| compound | symmetry | case | functional | remark | result | observed |
|---|---|---|---|---|---|---|
| Cs4Al4AsTe7 | P1 | intermediate pair configuration | HSE06 | - | calculated max. energy gap near EF 1.321 eV; calculated E_LUMO − E_HOMO 1.004 eV; net magnetic moment of the simulation cell (spin only) 2 μB; largest atomic spin magnetic moment 0.423 μB; energy change ΔE on forming the pair from isolated defects 0.086 eV | - |
| Te (tellurium) | P3121 | - | HSE06 | - | calculated max. energy gap near EF 0.837 eV; calculated E_LUMO − E_HOMO 0.837 eV | band gap = 0.33 eV (hexagonal) |
| two-layer pseudowollastonite (calcium metasilicate) | - | substitutional Sr on the Ca site (site 2 of 2), sublattice concentration 1/6 | optB88-vdW | - | calculated max. energy gap near EF 4.854 eV; calculated E_LUMO − E_HOMO 4.854 eV | - |
| Y3CuGeS7 | P63 | - | HISS | - | calculated max. energy gap near EF 3.362 eV; calculated E_LUMO − E_HOMO 3.362 eV | band gap = 2.12 eV (hexagonal, approximate) |
| RbInP | C2/m | neutral F interstitial, supercell size: 36 atoms | HSE06 | - | calculated max. energy gap near EF 1.092 eV; calculated E_LUMO − E_HOMO 0.000 eV | - |
| Mg3CdZn2O6 | Pmm2 | - | HSE06 | - | calculated max. energy gap near EF 2.714 eV; calculated E_LUMO − E_HOMO 2.714 eV | - |
| Ni2Mo3O8 | P63mc | - | HISS | doubtful | calculated max. energy gap near EF 3.350 eV | band gap = 1.7 eV (polar hexagonal A2Mo3O8 (kamiokite type), single crystal, optical transmittance) |
| InAl3P2Sb2 | P3m1 | neutral Al vacancy (next to 4 Sb), supercell size: 32 atoms | HSE06 | - | calculated max. energy gap near EF 0.373 eV; calculated E_LUMO − E_HOMO 0.000 eV | - |
| Cd4Zn4SSe7 | P3m1 | neutral Cd vacancy (site 4 of 4), supercell size: 48 atoms | r2SCAN | - | calculated max. energy gap near EF 1.010 eV; calculated E_LUMO − E_HOMO 0.000 eV | - |
| Ta2NbVO10 | Amm2 | neutral Nb-on-Ta antisite (site 1 of 2), 28-atom cell | r2SCAN | - | calculated max. energy gap near EF 2.275 eV; calculated E_LUMO − E_HOMO 2.275 eV | - |
| Pb3O4 (lead(II,IV) oxide) | Pbam | substitutional Nb on the Pb site (site 1 of 2), sublattice concentration 1/12 | HSE06 | doubtful: the run may have ended in a false, metastable or unconverged electronic or spin state | calculated max. energy gap near EF 0.502 eV; calculated E_LUMO − E_HOMO 0.000 eV; net magnetic moment of the simulation cell (spin only) 0.000 μB; largest atomic spin magnetic moment 0.000 μB | undoped Pb3O4 (red lead, P42/mbc): band gap = 2.14 eV |
| YCd2BiO6 | R3 | substitutional Ti on the Bi site, sublattice concentration 1/4 | HSE06 | doubtful: the run may have ended in a false, metastable or unconverged electronic or spin state | calculated max. energy gap near EF 2.032 eV; calculated E_LUMO − E_HOMO 0.000 eV | - |
| tetragonal silicon disulfide | I-42d | substitutional Sb on the Si site, sublattice concentration 1/8 | DD-r2SCANH | - | calculated max. energy gap near EF 1.620 eV; calculated E_LUMO − E_HOMO 0.000 eV | - |
| ordered GaP0.2Sb0.8 | I-4 | - | HSE06 | - | calculated max. energy gap near EF 1.150 eV; calculated E_LUMO − E_HOMO 1.150 eV | - |
| Cd3ZnSe2Te2 | R3m | - | HISS | - | calculated max. energy gap near EF 1.437 eV; calculated E_LUMO − E_HOMO 1.437 eV | - |
| BaV3O8 | P21/m | substitutional Cl on the O site (site 6 of 6), doped with 3.12% chlorine | r2SCAN | doubtful | calculated max. energy gap near EF 1.406 eV | - |